formula & space group & case & theory & remark & result & experiment \\
\hline
cubic Mg$_{4}$ScSr & F$\bar{4}$3m & - & WC & - & volume 26.3 Å³ per atom & - \\
α-cristobalite germanium dioxide & P4$_{1}$2$_{1}$2 & +1% biaxial strain in the (110) plane & r²SCAN & - & lowest optical phonon at the zone centre (negative if imaginary) 70.34 cm⁻¹; mean electronic relative permittivity 2.755; long-wavelength refractive index (mean over directions) 1.660 & unstrained GeO2 (P42/mnm): electronic permittivity 4.1 (in the basal plane); unstrained GeO2 (amorphous): refractive index 1.607 (at 589 nm) \\
tetragonal PdV$_{2}$ & P4/nmm & - & vdW-DF-cx & - & formation energy -0.19 eV per atom & - \\
hexagonal zirconium monoxide & - & -0.8% uniaxial strain along [1-100] & HSE & - & energy relative to the unstrained cell 0.806 meV/atom; uniaxial stress, positive in tension -2.580 GPa & - \\
β-LiAl & Fd-3m & - & GGA-PBEsol & doubtful: two programs disagree under PBEsol & phonon-limited resistivity at 300 K 34.3 μΩ cm & resistivity 10 μΩ cm (NaTl type, approximate value) \\
trigonal diniobium carbide (Nb$_{2}$C) & P$\bar{3}$m1 & -3.6% uniaxial strain along [0001] & HSE & - & calculated band gap 0.00 eV & unstrained NbC0.5 (alloy, orthorhombic): band gap 0 eV (a metal, no gap) \\
orthorhombic N$_{4}$TiY$_{3}$ & Cmmm & - & r²SCAN & - & density 5.841 g/cm³; mean distance to the nearest neighbour 2.301 Å; lattice constant a 6.700 Å; lattice constant b 9.417 Å; lattice constant c 3.340 Å; mean distance from the Ti site to its 6 nearest neighbours 2.259 Å & - \\
monoclinic ordered Cd$_{0.75}$Zn$_{0.25}$O & Pm & - & HSE & - & calculated smallest direct gap 1.078 eV & Cd0.75Zn0.25O (alloy, Fm-3m): optical gap 2.8 eV \\
tetragonal MoNV & P4/nmm & - & WC & - & formation energy -0.94 eV per atom & - \\
trigonal Ni$_{2}$P$_{2}$Sc & P$\bar{3}$m1 & - & PET-OMAD-S (machine-learned potential) & - & bulk modulus 136 GPa & - \\
trigonal Cd$_{3}$Mg$_{3}$Se$_{5}$Te & P3m1 & -0.8% uniaxial strain along [0001] & HSE & without LO-TO splitting & highest zone-center phonon 312 cm⁻¹ & - \\
BeAg2Br4 & I-42m & - & GGA-PBEsol & - & volume 28.1 Å³ per atom & - \\